Computed values

4H-Ge, under biaxial strain of -3% in the (0001) plane / DFT (PBEsol) / min. optical phonon freq. at Γ (imag. as negative) 46.12 1/cm
trigonal MgZn5O6 (magnesium zinc oxide) [P3m1, trigonal], under biaxial strain of +1.6% in the (10-10) plane / rigid-ion Morse (force field) / V/N 12 Å^3/atom
polar orthorhombic HfO2 [Pca21, orthorhombic] / DFT (PBEsol) / V/N 11 Å^3/atom [lab value: HfO2 (P21/c): volume = 11.53 Å³/atom (diffraction)]
orthorhombic intermetallic Pd5CuSn2 [Pmm2, orthorhombic] / DFT (PBE) / N(E) within ~0.2 eV of EF 0.375 states/eV per atom
orthorhombic Mn [Fmmm, orthorhombic] / vdW-DF2 / calculated bandgap 0.0 eV [lab value: Mn (P4132): band gap = 0 eV (a metal, no gap)]
monoclinic Sn5Ge5Si6 [Cm, monoclinic], under biaxial strain of +2.25% in the (001) plane / DFT (PBEsol) / cell parameter a 28.61 Å / unit-cell parameter b 4.198 Å / unit cell dimension c 7.105 Å / mass density 4.542 g/cm3 / average distance from each atom to its closest neighbor 2.498 Å / shortest bond length from Sn to its first coordination sphere 2.578 Å
monoclinic InAl3NAs3 [Cm, monoclinic] / MACE-MPA-0 (machine-learned potential) / E_form -0.3 eV per atom
monoclinic CdZn5S6 (cadmium zinc sulfide) [Cm, monoclinic], +2.4% (100) biaxial strain, out-of-plane dimension fixed / DFT (PBE) / total energy per atom referenced to zero strain 10.29 meV/atom / average in-plane stress (tensile positive) 3.307 GPa
hcp Cu [P63/mmc, hexagonal], initialized in the P-3m1 phase / DFT (PBE) / mass density 8.722 g/cm3 / average distance from each atom to its closest neighbor 2.576 Å / cell parameter a 2.577 Å / unit cell dimension c 4.206 Å / shortest Cu–X distance (X any atom) 2.576 Å [lab value: Cu (cubic, Fm-3m): density = 8.92 g/cm³ (293 K)]
rhombohedral Li2TaNbO6 (lithium tantalum niobium oxide) [R3, rhombohedral] / revPBE (remark: doubtful: it includes the strain energy of another functional's geometry) / E_form -2.6 eV per atom
orthorhombic GeTeO4 [Cmmm, orthorhombic] / DFT (LDA) / V/N 12 Å^3/atom
tetragonal CdSn3O4 (cadmium tin oxide) [P4mm, tetragonal] / rev-vdW-DF2 / E_form -1.3 eV per atom